DFT results

With PBE, we obtain for BeMg₃O₄ (Cm) a calculated Eg (direct) of 3.742 eV.

Calculations on cubic spinel In₂O₄Zn with PBEsol (remark: doubtful) yield a direction-averaged hole mass mh (harmonic mean) of 1.651 m_0.

Calculations on MgO₂Zn (Pm) with rigid-ion Morse (force field) yield a cell volume per atom of 11.9 A^3/atom.

Calculations on Ga₂SeTe (R3m) (-2.25% biaxial strain parallel to (0001), zero out-of-plane strain) with PBEsol+D3 yield a lowest ω_opt(Γ) (< 0 if imaginary) of 50.89 cm-1.

With PBEsol, we obtain for Ag₃Bi (Pm-3m) a mass per unit volume of 11.24 g cm⁻³, a mean nearest-neighbor separation of 3.030 Å, an a-axis lattice constant of 4.285 Å and a mean distance between the bismuth site and the 12 closest atoms of 3.030 Å.

With LDA, we obtain for Al₂In (Immm) (remark: doubtful: the k-mesh, or the interpolation on it, may be too coarse) a density of states N(E) averaged over approximately EF ± 0.2 eV of 0.458 states/eV per atom and a Fermi velocity averaged over the Fermi surface of 12.64 10⁵ m/s.

Calculations on Al₅Ga₃N₈ (Cm) (-1.5% (001) biaxial strain) with MS2 yield a calculated Eg (direct) of 3.610 eV.

With PBEsol, we obtain for GeMg₂O₆Sn (R3) (pressure: 8 GPa) a cell volume per atom of 10.1 A^3/atom.

With PBE+D3(BJ), we obtain for B4N3As (Pmm2) a ΔEf of -0.22 eV per atom.

With PET-OMAD-S (machine-learned potential), we obtain for GaAlSb2 (Cm) (+0.8% uniaxial strain along [001]) an elastic strain energy of 0.348 meV per atom and a uniaxial stress (+ tensile, − compressive) of 0.489 GPa.

Calculations on AgAsMn (P4/nmm) with PBE yield a mass per unit volume of 7.568 g cm⁻³, a mean nearest-neighbor separation of 2.547 Å, an a-axis lattice constant of 3.848 Å, a unit-cell edge length c of 7.044 Å and a mean distance between the silver site and the 12 closest atoms of 2.904 Å.

Calculations on Pb2GaNbO6 (Amm2) with r²SCAN (remark: without LO-TO splitting) yield a highest-frequency Γ mode without LO–TO splitting of 705 cm-1.

With PBE+U, we obtain for Bi₄CsEuRb₂ (Cmcm) a cell volume per atom of 45.7 A^3/atom.

With PBE, we obtain for rock-salt MnTe (Fm-3m) (remark: not the ground state; doubtful) a ħω_p (directional average) of 5.011 eV.

When CrSb (P63/mmc) is measured, the ordered moment is 2.48 μB (for Cr, give or take 0.13, at 1.5 K, by neutron diffraction, on a single crystal). With PBE, we obtain for CrSb (P63/mmc) (at 10 GPa) a density of states N(E) averaged over approximately EF ± 0.2 eV of 0.582 states/eV per atom, a Fermi velocity averaged over the Fermi surface of 4.351 10⁵ m/s, a spin polarisation near the Fermi level of 19.98 % and a maximum site-projected spin moment of 2.589 Bohr magnetons.

With SevenNet-l3i5 (machine-learned potential), we obtain for O₇TeZn₄ (F-43m) a bulk modulus B of 126 GPa.